Calculated properties

crystal; symmetry; system; measured; method; remark; result
RbHS; P2_1/m, No. 11; (0 1 0) surface, 20.2 Å film; -; r2SCAN; -; ionization potential 4.8 eV
SrMgZnCuSi2; C2/m; -; -; PBEsol; -; energy of formation -0.3 eV per atom
chalcopyrite MgSiAs2; -; -; optical gap 1.83 eV (at an unstated temperature); r²SCANh; -; "computed widest gap near the Fermi level 1.968 eV; computed gap between filled and empty levels 1.968 eV"
SrGaAlS4; P4/nbm, No. 125; (1 0 1) surface, 9.2 Å film; -; HSE06; -; computed smallest direct gap 3.576 eV
MgSc4Al5; P4/mmm, No. 123; (1 1 0) surface, 8.9 Å film; -; MVS; -; work function 3.7 eV
Sr2CaGa2Ge2; Immm, No. 71; (0 1 0) surface, 4.6 Å film; -; PBEsol; -; density of states within about 0.2 eV of the Fermi level 0.936 states/eV per atom
MgCd2S2Se; Imm2, No. 44; (1 0 0) surface, 8.3 Å film; -; HISS; -; electron affinity 3.7 eV
CaAg2GeF8; Cmmm, No. 65; -; -; LDA; doubtful: it includes the strain energy of another functional's geometry; energy of formation -2.4 eV per atom